First-principles data

With DFT (r2SCAN), we obtain for monoclinic barium strontium germanide (BaSrGe4) (space group P2/m) a volume of 26.6 Å³/atom. With r2SCAN+rVV10, we obtain for cubic argon (space group Fm-3m) (at a pressure of 4 GPa) a volume of 25.5 Å³/atom. With SevenNet-l3i5+D3(BJ) (machine-learned potential), we obtain for triclinic C7H9NO6S (space group P-1) (at a pressure of 1.5 GPa) a volume of 8.5 Å³/atom. In experiments on C7H9NO6S (P-1) at ambient pressure, the volume is 9.66 Å³/atom (293 K, diffraction). Calculations on PbHgTe2 (space group Amm2) with rev-vdW-DF2 yield a volume of 32.0 Å³/atom. With DFT-PBEsol, we obtain for CrTa2Se4 (space group C2/m) a volume of 18.8 Å³/atom. With PET-OMat-S (machine-learned potential), we obtain for hexagonal intermetallic Pd3Ni13 (space group P-6m2) (at a pressure of 5 GPa) a volume of 11.4 Å³/atom. With DFT (r2SCAN), we obtain for tetragonal calcium cobalt phosphide (CaCo2P2) (space group I4/mmm) a volume of 14.2 Å³/atom. With DFT (LDA), we obtain for cubic strontium platinum fluoride (SrPtF6) (space group Fm-3m) (ε_biax = +1.5% in the (001) plane) a volume of 19.8 Å³/atom. With DFT (r2SCAN), we obtain for cubic intermetallic TiRhCoCu (space group F-43m) a volume of 12.9 Å³/atom. With PET-OMat-S (machine-learned potential), we obtain for rhombohedral cadmium scandium tin oxide (CdSc2SnO6) (space group R3) (under uniaxial strain of -1% in the [0001] direction) a volume of 12.7 Å³/atom. With SevenNet-0 (machine-learned potential), we obtain for orthorhombic lead magnesium sulfide (Pb2MgS3) (space group Amm2) a volume of 25.3 Å³/atom. Calculations on triclinic C3H6N8O6 (space group P-1) (at a pressure of 2 GPa) with rVV10 (remark: doubtful: the cell isn't fully relaxed) yield a volume of 8.9 Å³/atom. Experimentally, C3H6N8O6 (P-1) at ambient pressure has a volume of 10.13 Å³/atom (298 K, diffraction).